Calculated properties

[r2SCANh] Ga3Al2N5 [I-4m2]: computed minimum direct energy gap = 3.680 eV; vs measured: Al0.4Ga0.6N (alloy, wurtzite, P63mc): band gap 4.22 eV (film, 295 K, optical transmission)
[PBEsol on HSE06 bands+SOC] Ca2OTe [P4/nmm]: isotropically averaged electron mobility μe at 300 K = 79.74 cm²/Vs, 300 K electron mobility parallel to the basal plane = 102.7 cm²/Vs, electron mobility along the c axis at 300 K = 33.77 cm²/Vs
[HSE06] Cs5CuSbAs [R3m]: computed energy gap = 1.38 eV
[r²SCAN] triclinic Ge4RuP4 [P1], +3% (001) biaxial strain, out-of-plane dimension fixed: strain-induced change in total energy = 26.00 meV/atom, ⟨σ∥⟩ (tension positive) = 7.113 GPa
[PET-OMAD-S (machine-learned potential)] c-hafnium(IV) nitride: volume per atom = 10.5 Å3/atom; vs measured: volume 10.75 Å³/atom (diffraction)
[PBEsol] tetragonal AlCuIr2 [P4mm]: computed energy gap = 0.00 eV
[MS1] CsYIn2Cl6 [R3]: harmonic mean of the directional hole effective masses = 1.502 m_0
[r²SCAN] orthorhombic InZn5Rh4La2 [Cmmm]: mean separation ⟨d⟩ between indium and its 8 closest neighbors = 2.730 angstrom
[AM05] tetragonal FeSc2Mg3 [P4/mmm]: volume per atom = 19.8 Å3/atom
[HSE06] orthorhombic Pt5Ti [Cmmm]: lowest optical phonon frequency at Γ (imaginary shown as negative) = 95.21 cm⁻¹
[HSE06] MgSc2O [R-3m] (remark: without LO-TO splitting): ω_max(Γ) = 420 cm⁻¹
[PBEsol+D3] trigonal Zn3Mg3S4Te2 [P3m1] (remark: doubtful: the gap is so narrow that the bands may be crossed or inverted): computed energy gap = 0.09 eV
[r²SCAN] RbLiTlSb [R3m]: heat of formation = -0.50 eV/atom
[HSE06] cubic Zn3MgSe4 [P-43m]: lowest optical phonon frequency at Γ (imaginary shown as negative) = 66.64 cm⁻¹
[r²SCAN] tetragonal CuRuLaB2 [I-4m2]: theoretical density = 7.367 g/cm³, mean nearest-neighbor separation = 2.303 angstrom, length of lattice vector a = 3.640 angstrom, length of lattice vector c = 11.06 angstrom, mean distance between the copper site and the 4 closest atoms = 2.108 angstrom
[r²SCAN] trigonal Zn2MgF6 [P-31m], external pressure of 16 GPa: volume per atom = 9.9 Å3/atom